compound; space group; system; method; remark; average volume per atom [Å³/atom]; measured
rhombohedral RbCuF6; R-3, #148; -; PET-MAD-S 1.6+D3(BJ) (machine-learned potential); -; 14.5; -
trigonal TiNb3S8; P-3m1, #164; under biaxial strain of -2% in the (0001) plane; GFN1-xTB (tight binding); doubtful: the cell isn't fully relaxed; 14.9; -
alpha-Hg; R-3m; -; HSE03; -; 27.9; volume 23.35 Å³/atom (diffraction)
tetragonal SbGaO2Se; P4mm, #99; under biaxial strain of -0.75% in the (001) plane; PBEsol+D3(BJ); -; 16.0; -
B20 chromium monogermanide; P213, #198; +1.5% uniaxial strain parallel to [111]; HSE06; -; 16.2; -
titanium aluminium carbide 312 MAX phase; -; under biaxial strain of -1% in the (11-20) plane; HSE06; -; 12.3; -
C23H11F5O2S2; P-1; at 1.5 GPa; HSE06+D3(BJ); doubtful: the cell isn't fully relaxed; 9.8; C23H11F5O2S2 (P-1) at ambient pressure: volume 11.21 Å³/atom (293 K, diffraction)
TaNi4; R-3m; -; r2SCAN+rVV10; -; 12.2; -
Se; R-3m; at 8 GPa; rVV10; -; 22.3; Se (P21/c) at ambient pressure: volume 30.13 Å³/atom (diffraction)
hexagonal Fe3TlGe2; P6/mmm, #191; -; PET-OMat-S (machine-learned potential); not the ground state; 15.8; -
tetragonal Ca2LaIn9; I4/mmm, #139; I4/mmm chemical order, 67% hetero-pairs; MACE-MPA-0 (machine-learned potential); -; 26.9; -
trigonal CsYCdCl6; P312, #149; -; HSE06; -; 35.8; -